Computed values

[PBEsol] O6 Pb2 Sn1 Ti1 (P4/mmm, no. 123): formation energy = -1.89 eV per atom
[PW91] Cr3P (I-42m) (remark: doubtful: it includes the strain energy of another functional's geometry): formation energy = -0.28 eV per atom [lab value: Cr3P (I-4): formation enthalpy = -184 kJ/mol (give or take 0.017, at 298 K, from vapour pressures by Knudsen effusion)]
[LAK] Ag12 Sb1 Sn3 (Pmm2, no. 25) (remark: doubtful: it includes the strain energy of another functional's geometry): formation energy = 0.12 eV per atom
[PET-OMat-S (machine-learned potential)] TaNb3P4 (Cmmm): formation energy = -0.55 eV per atom
[PBE] Al2 Co1 Ni1 (Imm2, no. 44): formation energy = -0.62 eV per atom
[r2SCAN+rVV10] Ba2 Hf3 O9 Sr1 (P-3m1, no. 164) (remark: doubtful: it includes the strain energy of another functional's geometry): formation energy = -3.78 eV per atom
[PBEsol] N1 O1 Sc1 Ta1 (P-6m2, no. 187): formation energy = -1.97 eV per atom
[rev-vdW-DF2] Mo2 Nb1 Re1 S8 (P3m1, no. 156): formation energy = -0.92 eV per atom
[WC] Ge2 N4 Si1 (P21/m, no. 11) (remark: doubtful: it includes the strain energy of another functional's geometry): formation energy = -0.50 eV per atom
[PBEsol] K1 Mg1 Sb1 (P4/nmm, no. 129): formation energy = -0.60 eV per atom
[LDA] anatase titanium(IV) oxide (I41/amd, no. 141) (remark: doubtful: it includes the strain energy of another functional's geometry): formation energy = -3.44 eV per atom [lab value: formation enthalpy = -939.7 kJ/mol (anatase, 298 K)]
[PBE] Ba2 Mn1 O6 Zr1 (P4/mmm, no. 123) (remark: not the ground state): formation energy = -2.73 eV per atom
[PBE] ordered Ta0.5Nb0.5O2 (Pmn21, no. 31) (remark: doubtful: it includes the strain energy of another functional's geometry): formation energy = -2.57 eV per atom
[vdW-DF] RuCo (R-3m) (remark: not the ground state; doubtful: it includes the strain energy of another functional's geometry): formation energy = 0.25 eV per atom
[PW91] Ba2 Nb1 O6 Sc1 (P4/mmm, no. 123): formation energy = -3.11 eV per atom
[PBEsol] ordered Cd0.6Hg0.2Zn0.2Se (Cm, no. 8): formation energy = -0.51 eV per atom